First-principles data

Calculations on the (10-10) face of 2H-CSi (H-passivated thin film, t = 16.0 Å) with DFT-r2SCAN yield an ionization potential of 5.10 eV.
Calculations on the (11-20) face of AsGa2Sb (space group No. 156) (4.2 Å thin film) with DFT-r2SCAN yield an ionization potential of 5.51 eV.
Experiment gives the (110) surface of GaAs (F-43m) an ionisation energy of 5.56 eV ((110) face). Calculations on the (110) surface of zinc-blende GaAs (space group F-43m) (6.1 Å film) with DFT-PBE yield an ionization potential of 5.02 eV.
Calculations on the (010) surface of AlH3 (space group Pnnm) (11.0 Å film) with DFT-PBE yield an ionization potential of 6.27 eV.
With DFT-PBEsol, we obtain for the (100) face of AlF5Fe (space group No. 71) (9.0 Å thin film) an ionization potential of 4.35 eV.
With rev-vdW-DF2, we obtain for a two-dimensional crystal of Hf2S2Se4Zr (space group No. 8) (number of layers: 2) an ionization potential of 5.85 eV.
With DFT-PBEsol, we obtain for the (110) face of rutile GeO2 (space group No. 136) (12.7 Å thin film) an ionization potential of 7.85 eV.
With DFT-PBE, we obtain for a (110)-cut slab of InSb (approx. thickness 9 Å, As instead of the outermost Sb) an ionization potential of 4.72 eV.
Calculations on a two-dimensional crystal of In2SSe (space group No. 160) (1L) with DFT (LDA) (remark: doubtful) yield an ionization potential of 6.39 eV.
With LDA+U, we obtain for the (010) face of GeO4Ti (space group No. 65) (12.9 Å thin film) an ionization potential of 7.91 eV.
With DFT-r2SCAN, we obtain for the (010) face of Cd2HgS2Se (space group No. 8) (4.1 Å thin film) an ionization potential of 5.97 eV.
Calculations on the (010) face of β-Ag2Te (space group No. 14) (4.5 Å thin film) with r2SCAN+D4 yield an ionization potential of 4.45 eV.